cobalt (Co) (P6/mmm), (0001) surface plane, film 3.2 angstroms in thickness / GGA-PBEsol / net magnetic moment: 1.7 μB/atom
SnGeSe2 (P21/c), sheet, 2 layers / r2SCAN+rVV10 / electron affinity: 3.5 eV
CuBa2F6 (Cmce) / PET-OMat-S (machine-learned potential) / volume: 16 Å³/atom; vs expt.: volume 15.09 Å³/atom (diffraction)
delta-WN (P-6m2), Ti substituting for W, 1 in 18 / HSE / substitution energy: -4.8 eV
TiTaCu (P4/nmm), (100) surface, 9.5 Å film / optB88-vdW / work function: 3.8 eV
Ca2LaIr (Pnma), (100) surface, 7.5 Å film / mBEEF / work function: 2.7 eV
GaLaCaSi (Amm2), germanium substituting for silicon (Ge_Si), substituted fraction x = 1/7 / r²SCAN / lattice constant a: 4.102 Å / lattice constant b: 4.560 Å / lattice constant c: 11.15 Å / mean distance from the doped site to its 2 nearest neighbours: 2.624 Å / change in volume per atom: 0.258 %
yttrium orthovanadate (YVO4) (C2/c), tungsten substituting for yttrium (W_Y), substituted fraction x = 1/4 / GGA-PBEsol / net spin moment of the cell: 2.958 μB
YBi3O4Se2 (Amm2) / SevenNet-l3i5 (machine-learned potential) / shear modulus (Hill average): 25.87 GPa / Young's modulus (Hill average): 69.46 GPa / highest zone-centre vibration of the computed cell: 501.2 cm⁻¹ / energy of mixing from Bi2O2Se and Y2O2Se in the I4/mmm structure: 2.187 meV/atom / Poisson's ratio (Hill average): 0.342 / longitudinal speed of sound in a polycrystal: 3.619 km/s
Fe3Co7 (P-6m2), Zn substituting for Co (site 1 of 4), 14.3% Zn / GGA-PBEsol / density of states within about 0.4 eV of the Fermi level: 1.234 states/eV per atom / spin polarisation near the Fermi level: -15.81 % / net spin moment of the cell: 14.68 μB / largest spin moment on one atom: 2.118 μB
Ti10Ge3Si3 (Amm2), neutral Ti vacancy (next to 2 Ge, 3 Si and 10 Ti), 32-atom cell, from the pure elements / r2SCAN+SOC (remark: doubtful: it includes the strain energy of another functional's geometry) / formation energy: 3.4 eV
SrMg2PtGa (I4mm), (100) surface, 6.6 Å film / HSE / computed band gap: 0.0 eV
Ni2CuIn2 (P3m1), (11-20) surface, 8.4 Å film / HSE / computed band gap: 0.0 eV
ZnWO4 (P2/c), Sn substituting for Zn, 1 in 4 / r2SCAN+rVV10 / substitution energy: 2.0 eV
V2MnBaK2O8 (P-3m1) / vdW-DF / computed widest gap near the Fermi level: 1.654 eV / computed gap between filled and empty levels: 1.654 eV
LiH2N, sheet / r²SCAN / electron affinity: 1.1 eV